Computed values

Formula & Space group & Case & Method & Remark & Result & experiment \\
\hline
Ca3Cu2Si2 & No. 12 & (100) slab & r²SCAN & - & work function 2.18 eV & - \\
magnesium-doped Cu2O with a dopant concentration of 10^16.6 cm⁻³, annealed at 700 °C after growth at 880 °C, an anion share of 1 and a hydrogen partial pressure of 10^−1 bar & - & - & r²SCAN & hydrogen from H2 or its compound with the anion, whichever gives it the lower chemical potential & log10 of the holes per cm³ 20.26; acceptor level 0.145 eV & - \\
Hf2N2Po & C2/c & - & HSE06 & - & theoretical least direct gap 1.56 eV & - \\
Ba2ThC6 & P21/c & - & r²SCAN+rVV10 & - & energy of formation -0.18 eV/atom & - \\
Bi2Hg5Si4F36 & No. 147 & (0001) slab & HSE06, with the vacuum from r²SCAN+rVV10 & - & ionisation energy by HSE06 11.76 eV; electron affinity by HSE06 at the most stable face 7.43 eV & - \\
TiN-gated GaN with a 10-monolayer nitride barrier (layer sequence 9×Al, 1×Ga) and In in channel monolayer 4 at strain ε = −2.2% & - & - & PBEsol & planes in order from the GaN & sheet density 21.3 10¹²/cm²; mean barrier height 1.91 eV; least buckling of a nitride plane 0.60 Å; depth of the electron gas 7.89 Å; subband splitting 1.16 eV & - \\
Si: silicon with 2 Cu and 1 Si added, structure 59c850 & - & - & PBEsol & - & energy from the start -1.41 eV & - \\
RbNb(BO3)2 & R-3m & - & r²SCAN & - & energy of formation -2.68 eV/atom & - \\
Y2Ru2Al & No. 64 & - & r²SCAN & - & theoretical band gap 0.00 eV & - \\
YAlO3 & No. 62 & - & r²SCAN & - & electronic permittivity by r2SCAN 3.84 & electronic permittivity = 3.625 (orthorhombic distorted perovskite (Pbnm), single crystal, along b, 300 K, spectroscopic ellipsometry) \\
BiCu3S3 & No. 160 & - & r²SCAN & - & density 6.38 g/cm³; cohesive energy 3.51 eV/atom; states at Fermi level 0.025 per eV per atom & BiCu3S3 (wittichenite, P212121): density = 6.19 g/cm³ (synthetic) \\
AcRhSi3 & No. 107 & - & r²SCAN & - & volume 18.9 Å³/atom & - \\
TaVO5 & No. 85 & - & r²SCAN & - & density 5.70 g/cm³; energy above competing phases 26 meV/atom; cohesive energy 6.64 eV/atom & - \\
La2NiPd & Amm2 & (001) surface & PBE & - & adsorption energy of N by PBE -1.36 eV & - \\
Nb2Sn5 & No. 2 & (001) slab, different surface termination & r²SCAN+rVV10 & - & surface energy 0.69 J/m2 & - \\
Ca2AgSi & C2/m & - & r²SCAN & - & volume 25.6 Å³/atom & - \\
Pd6Bi2As & No. 189 & - & r²SCAN & - & net moment 0.00 μB/atom & - \\
CsCu2Se2 & No. 139 & - & PBE & - & density 5.61 g/cm³; energy above competing phases -22 meV/atom; cohesive energy 3.14 eV/atom; states at Fermi level 0.57 per eV per atom & - \\
LaIrSi3 & No. 107 & - & r²SCAN & - & density 7.60 g/cm³; energy above competing phases -60 meV/atom; cohesive energy 5.91 eV/atom; states at Fermi level 0.31 per eV per atom & - \\
Pb2Ti7SnO20 & No. 13 & - & r²SCAN+rVV10 & - & density 6.03 g/cm³; energy above competing phases 8 meV/atom; cohesive energy 6.13 eV/atom & - \\
ReRh2Pt & No. 99 & - & r²SCAN & - & density 17.04 g/cm³; energy above competing phases 90 meV/atom; cohesive energy 6.10 eV/atom; states at Fermi level 1.09 per eV per atom & - \\
Cd5O2(OH)6 & No. 166 & - & r²SCAN+rVV10 & - & energy of formation -1.12 eV/atom & - \\
AcTlSi & No. 74 & (013) slab & r²SCAN & perhaps lowered by a distortion & surface energy 0.53 J/m2 & - \\
CrOBr & No. 59 & - & r²SCAN+U+rVV10 & - & volume 17.4 Å³/atom & volume = 17.40 Å³/atom (diffraction) \\